{"formula": "BaLa2InN", "sg": "P4/mmm", "xc": "PET-OMat-S (machine-learned potential)", "lowest optical-branch frequency at the BZ center (negative for an imaginary mode) [cm-1]": -79.08}
{"formula": "ZrMoSe3Te", "sg": "P3m1", "xc": "PBEsol+DMFT", "largest long-lived d-shell local moment in the paramagnetic state [μ_B]": 0.000, "largest instantaneous d-shell moment m_inst [μ_B]": 1.794, "mass enhancement factor": 1.002}
{"formula": "HfSnS3Se", "sg": "Pm", "case": "on the lattice of TiSnS3Se", "xc": "rVV10", "density of states within about 0.2 eV of the Fermi energy [states/eV per atom]": 0.182}
{"formula": "Y3AgAl5", "sg": "P-62m", "xc": "HISS+SOC", "calculated bandgap [eV]": 0.0}
{"formula": "MgHfAu2", "sg": "Fm-3m", "case": "using the MgHfPd2 cell parameters", "xc": "AM05", "remark": "without LO-TO splitting", "highest-frequency Γ mode without LO–TO splitting [cm-1]": 283}
{"formula": "lutetium oxysulfide", "sg": "P-3m1", "xc": "DD-RSH-CAM", "calculated direct band gap [eV]": 4.938, "lab value": "band gap 4.48 eV (powder, diffuse reflectance)"}
{"formula": "Ti2ZrVGe2", "sg": "P-4m2", "xc": "PET-OMat-S (machine-learned potential)", "lowest optical-branch frequency at the BZ center (negative for an imaginary mode) [cm-1]": 105.7}
{"formula": "copper metavanadate", "sg": "P-1", "case": "+1% strain along the [001] axis, no transverse cell relaxation", "xc": "HSE06", "lowest optical-branch frequency at the BZ center (negative for an imaginary mode) [cm-1]": 92.83}